First-principles data

PbCsI2Br perovskite [P4/mmm] by r2SCAN+D3(BJ) => hole effective mass (harmonic mean over directions) 0.146 m₀
FeCdO2 [P4/mmm], on the lattice of MgCdO2 by LAK => calculated energy gap 0.00 eV
PtRu3 [Pmm2], +1.6% uniaxial strain along [010], other dimensions held by DFT-r2SCAN => electronic DOS in a window of about ±0.2 eV centered on the Fermi energy 1.099 states/eV per atom, average vF 3.865 10⁵ m/s, strain-induced change in total energy 6.125 meV per atom, longitudinal stress in uniaxial tension (+) or compression (−) 8.828 GPa
Cr2Hf5WN8 [Cm] by MACE-MPA-0 (machine-learned potential) (remark: not the ground state; doubtful) => lowest optical phonon frequency at Γ (imaginary shown as negative) 64.13 cm-1
FeRb2Si2O6 [C2221] by PBE+U => enthalpy of formation -2.67 eV per atom
MgCd2Zn2O5 [R3m] by WC (remark: doubtful: it includes the strain energy of another functional's geometry) => enthalpy of formation -1.45 eV per atom
MnAg7As4 [P-42m] by DFT-PBE => enthalpy of formation 0.12 eV per atom
Ti2ZrN3 [P-3m1], P-3m1 order with 17% unlike pairs by DFT-PBE (remark: doubtful: it includes the strain energy of another functional's geometry) => relative energy taking the P-3m1 atomic ordering with 33% unlike-species pairs as zero 1.265 meV per atom
Ti5SiC6 [P31m] by DFT (LDA) => electronic DOS in a window of about ±0.4 eV centered on the Fermi energy 0.119 states/eV per atom
Sn2CO [R-3m] by SevenNet-l3i5 (machine-learned potential) => compression modulus 111 GPa
CuPt-ordered GaInP2 [R3m], -1.5% biaxial strain in the (0001) plane by GFN1-xTB (tight binding) (remark: without LO-TO splitting) => ω_max(Γ) 351 cm-1; vs observed: unstrained GaInP2 (alloy, F-43m): highest zone-centre phonon = 372 cm⁻¹ (infrared transmission)
AlMn2Nb [Fm-3m], spins alternating (111) planes by DFT-PBE => volume per atom 13.3 Å^3/atom
TaVW2 [Pmmm] by DFT-PBEsol => calculated energy gap 0.00 eV
Zn2SrSb2 [P-3m1] by DFT-PBEsol => volume per atom 26.4 Å^3/atom; vs observed: volume = 27.06 Å³/atom (diffraction)
BAl3N2P2 [Pm] by DFT (LDA) => hole effective mass (harmonic mean over directions) 0.413 m₀
Ge2Sn3SiN8 [Pm], -0.75% biaxial strain in the (100) plane by DFT-PBE => CBM effective mass 0.19 m₀
B2 CuTi [Pm-3m], started as P4/mmm by DFT-r2SCAN (remark: doubtful: it includes the strain energy of another functional's geometry) => energy per atom referenced to the CuPt-type structure -238.7 meV per atom
BiPCr2O6 [R3] by rVV10+U (remark: not the ground state) => total magnetic moment per atom 0.60 Bohr magnetons per atom
GaAlP2 [P3m1], P3m1 order with 12% unlike pairs by PBE+D3(BJ) (remark: doubtful: it includes the strain energy of another functional's geometry) => enthalpy of formation -0.53 eV per atom
cubic double perovskite strontium nickel molybdate, at 4.5 GPa by DFT-PBE => total magnetic moment per atom 0.20 Bohr magnetons per atom
LaBaLiTeO6 [F-43m], at 8 GPa by DFT-PBEsol => volume per atom 11.8 Å^3/atom
Ni2CoFeB2 [Fmm2], +1.5% shear strain between [100] and [010] by SevenNet-l3i5 (machine-learned potential) => strain-induced change in total energy 0.599 meV per atom, shear stress 1.464 GPa
hexagonal-diamond germanium by PET-OMAD-S (machine-learned potential) => volume per atom 22.8 Å^3/atom; vs observed: Ge (Fd-3m): volume = 22.63 Å³/atom (diffraction)
gallium monoselenide, freestanding sheet by HSEsol => conduction band minimum below the vacuum level 3.57 eV